Simulation summary

As measured, InAs (F-43m) has a volume of 27.79 Å³/atom (diffraction). When wurtzite InAs [P63mc, no. 186] is calculated with SevenNet-l3i5 (machine-learned potential), the volume is 30 Å³ per atom.
We ran MACE-MPA-0 (machine-learned potential) on orthorhombic Ru2CoNiAl4 [Cmmm, no. 65] ((001) in-plane biaxial strain of -3%) and found that its volume is 12 Å³ per atom.
We ran PET-OMat-S (machine-learned potential) on monoclinic Pb2ZrSnSe6 [Cm, no. 8] and found that its volume is 35 Å³ per atom.
Experimentally, SiC (P63mc) has a volume of 10.34 Å³/atom (8-layer polytype, diffraction). We ran Vashishta (force field) on 8H-SiC [P63mc, no. 186] (initial symmetry P63mc, configuration 1) and found that its volume is 10 Å³ per atom.